## Si3C in P-4m2, tetragonal, biaxially strained by -0.8% in the (001) plane
PET-OMat-S (machine-learned potential) results
average volume per atom: 14.8 Å^3/atom

## Li2GeS3 in Imm2, orthorhombic
HSE06 results
ρ: 2.510 g/cm^3
average nearest-neighbor distance: 2.259 Å
unit-cell parameter a: 3.690 Å
cell parameter along the b axis: 11.54 Å
unit cell dimension c: 5.680 Å
S-site bond length averaged over the 4 nearest neighbours: 2.363 Å

## ZnCdMg2Se4 in P-4m2, tetragonal, biaxially strained by +2% in the (110) plane, cell otherwise fixed
HSE06 results
calculated Eg (direct): 2.481 eV

## CaMg3La2 in P4/mmm
r2SCAN results
ρ: 3.424 g/cm^3
average nearest-neighbor distance: 3.436 Å
unit-cell parameter a: 3.995 Å
unit cell dimension c: 11.88 Å
Ca-site bond length averaged over the 14 nearest neighbours: 3.687 Å

## Ru5Ti in P-62m, hexagonal
PBEsol results
intrinsic resistivity at 300 K: 51.2 μΩ-cm

## Ga2Au2LaSr in P-3m1, trigonal
MACE-MPA-0 (machine-learned potential) results
formation energy: -0.73 eV atom⁻¹

## rock-salt GaN
PBEsol results
Poisson's ratio from the Hill-averaged bulk and shear moduli: 0.229
polycrystalline longitudinal sound velocity: 7.686 km s⁻¹
polycrystalline transverse sound velocity: 4.559 km s⁻¹
Debye temperature ΘD from the average sound velocity: 712.0 K
experiment: GaN (P63mc): Poisson's ratio 0.183 (298 K), longitudinal speed of sound 7.8 km/s (from the single-crystal elastic constants), transverse speed of sound 4.44 km/s (from the single-crystal elastic constants), Debye temperature 600 K (298 K)

## Si2CSn in Fmm2, orthorhombic, biaxially strained by +2.4% in the (001) plane
PET-MAD-S 1.6 (machine-learned potential) results
strain-induced change in total energy: 13.29 meV per atom
direction-averaged in-plane stress σip (positive for tension): 4.656 GPa